| crystal | space group | system | method | remark | result | lab value |
|---|---|---|---|---|---|---|
| C2 Si1 Ti1 | P3m1, trigonal | - | GLLB-SC | - | average electron effective mass 1.01 m_0 | - |
| C1 N2 Nb2 Ta1 | Imm2, orthorhombic | (001) plane strained biaxially by -3% | PBEsol | - | mean atomic volume 10.4 Å³/atom | - |
| cubic Mg2Sn | - | - | PBE | - | softest optical mode frequency at q = 0 (negative if unstable) 183.6 cm^-1 | - |
| Ni3Cu3Sn2 | Amm2 | -4.5% biaxial strain in the (001) plane | rSCAN | - | DOS within ~0.2 eV of E_F 0.523 states/eV per atom | - |
| Al8 Cu1 Ni6 Pt1 | Pmmm, orthorhombic | - | PBE | - | DOS within ~0.4 eV of E_F 0.347 states/eV per atom | - |
| Mo1 S2 | - | 2D form, -1.2% in-plane biaxial strain | non-SCC DFTB+LJ (tight binding) | - | softest optical mode frequency at q = 0 (negative if unstable) 479.5 cm^-1 | - |
| B3 AlAs | - | - | r2SCAN | - | calculated minimum direct energy gap 2.634 eV | smallest direct gap 3.02 eV (zincblende, 300 K) |
| Cu1 O4 W1 | P-1, triclinic | under biaxial strain of +3% in the (010) plane, other dimensions fixed | PBE | - | magnetic moment per atom 0.17 μB/atom | - |
| S3 Sb2 | - | 2D form | HSE06 | - | calculated minimum direct energy gap 1.364 eV | - |
| C5 Hf4 W1 | R-3m, rhombohedral | (0001) plane strained biaxially by +1% | MACE-MPA-0 (machine-learned potential) | - | elastic strain energy 4.473 meV per atom; average in-plane stress (σ_xx + σ_yy)/2 (tensile > 0) 5.870 GPa | - |
| Ca1 O6 Sn1 Ti2 | P4/mmm, tetragonal | - | PBE | - | ρ 4.843 g/cc; mean distance to the closest neighbouring atom 2.110 angstrom; a 3.914 angstrom; lattice constant c 7.844 angstrom; mean bond length between the Sn site and its 12 nearest neighbours 2.805 angstrom | - |
| GeSi2O6 | C222 | - | PBE | doubtful | direction-averaged hole mass m_h (harmonic mean) 3.203 m_0 | - |
| Mn1 Pd1 Si1 | P-62m, hexagonal | lattice parameters set to NbMnSi values | PBEsol | - | magnetic moment per atom 0.93 μB/atom | - |
| Ge3Si3N8 | P-6 | +0.8% biaxial strain in the (11-20) plane | PET-OMat-S (machine-learned potential) | - | mean atomic volume 11.7 Å³/atom | - |
| fcc Co | - | - | LAK | - | mean atomic volume 11.6 Å³/atom | volume 11.17 Å³/atom (diffraction) |
| β-AgBiSe2 | - | under biaxial strain of +1.6% in the (10-10) plane, other dimensions fixed | PBE | - | mean distance to the closest neighbouring atom 2.923 angstrom; shortest Se–X distance (X in the first shell) 2.898 angstrom; maximum distance from Se to its first-shell neighbors 3.006 angstrom | - |